Simulation summary

MS2 run on C14 YOs2 (P63/mmc) finished: magnetic moment = 0.0 μB/atom
r²SCAN0 run on pyrite-type manganese ditelluride (Pa-3) finished: cell parameter a = 7.015 Å [experiment: a = 6.95 Å (C2 (pyrite type), diffraction)]
vdW-DF3-opt2 run on full-Heusler Co2TiGa finished: magnetic moment = 0.2 μB/atom [experiment: saturation moment per atom = 0.2 μB (L2_1)]
r2SCAN meta-GGA run on orthorhombic LaNi12B6 (Cmc2_1) finished: cohesive energy E_coh = 5.51 eV/atom
vdW-DF2 run on cubic perovskite potassium metatantalate finished: rigidity modulus μ of the isotropic aggregate = 117 GPa, Young's modulus (isotropic average) = 287 GPa, ν (polycrystalline) = 0.231, elastic stiffness constant C11 = 385 GPa, elastic stiffness constant C12 = 73.9 GPa, elastic stiffness constant C13 = 73.9 GPa [experiment: shear modulus = 124 GPa, Young's modulus = 316 GPa, Poisson's ratio = 0.27, C11 = 393.6 GPa, C12 = 102.7 GPa (cubic perovskite, single crystal, Brillouin scattering)]
BLYP run on Ag2CrO4 (Pnma) (remark: it relaxed far from the starting structure) finished: computed bandgap energy = 1.4 eV [experiment: band gap = 1.75 eV]
HSE06 hybrid DFT run on cubic LaTi2Al20 (Fd-3m) finished: V/N = 17 Å³ per atom [experiment: volume = 17.52 Å³/atom (298 K, diffraction)]
r²SCAN+D3 run on cubic cobaltosic oxide (remark: D3 may have made this false) finished: ΔE_f = -1.4 eV/atom [experiment: formation enthalpy = -892 kJ/mol (298 K, thermochemical tables)]
r²SCAN+rVV10 run on A-lanthanum sesquioxide finished: cell parameter a = 3.929 Å, c = 6.075 Å [experiment: a = 3.93, c = 6.139 Å (powder X-ray diffraction)]
GGA-PBE run on tetragonal zinc indium telluride (ZnIn2Te4) (I-4) finished: computed bandgap energy = 0.8 eV [experiment: band gap = 1.4 eV (indirect, photoconductivity)]
optB86b-vdW run on CsCl-type CsI (Pm-3m) finished: ΔE_f = -1.6 eV/atom [experiment: formation enthalpy = -336.7 kJ/mol, or -1.745 eV/atom (B2, 298 K)]
GGA-PBEsol run on Na5Al3F14 (P4/mnc) finished: computed bandgap energy = 6.6 eV
AM05 run on chalcopyrite ZnSiP2 (I-42d) finished: V/N = 19 Å³ per atom
GGA-PBEsol run on orthorhombic BaV2O6·H2O (P2_12_12_1) finished: V/N = 13 Å³ per atom
DD-r²SCANH with spin-orbit coupling run on chalcopyrite lithium indium ditelluride, using the r2SCAN-rVV10 relaxed structure finished: computed smallest direct band-gap energy E_g,dir = 2.45 eV [experiment: band gap = 1.5 eV (tetragonal, direct)]
r²SCAN+rVV10 run on tetragonal barium gadolinium niobate (Ba2GdNbO6) (I4/m) finished: magnetic moment = 0.7 μB/atom
vdW-DF2 run on demicheleite-(Cl) (bismuth thiochloride) finished: cell parameter a = 8.069 Å, cell parameter along the b axis = 4.146 Å, c = 10.480 Å [experiment: a = 7.751, b = 3.995, c = 9.992 Å (diffraction, on the paper's own axes)]
GGA-PBE run on rutile nickelous fluoride finished: bulk modulus B_0 = 108 GPa [experiment: bulk modulus = 120.7 GPa (adiabatic)]
r²SCANh run on A15 vanadium-gallium finished: T_Debye = 480 K [experiment: Debye temperature = 310 K (calorimetric, 0 K value, argon-quenched from 1250 °C)]
HSE06 hybrid DFT run on Ga4SnS7 (Pc) finished: c = 12.571 Å [experiment: a = 7.269, b = 6.361, c = 12.408 Å (293 K, X-ray diffraction, on the paper's own axes)]
PBE+D3 run on rock-salt europium monotelluride (Fm-3m) finished: magnetic moment = 3.5 μB/atom
HSE06+D3 run on cubic Nb3Ir (Pm-3n) finished: T_Debye = 437 K [experiment: Debye temperature = 377 K (calorimetric, specific heat)]
r2SCAN meta-GGA run on gamma-CuBr (F-43m) finished: computed bandgap energy = 0.9 eV [experiment: band gap = 2.94 eV (cubic, 293 K)]
rVV10 run on cubic aluminum monophosphide (remark: without LO-TO splitting) finished: highest-frequency Γ mode without LO–TO splitting = 423 cm⁻¹ [experiment: zone-centre TO phonon = 440.3 cm⁻¹]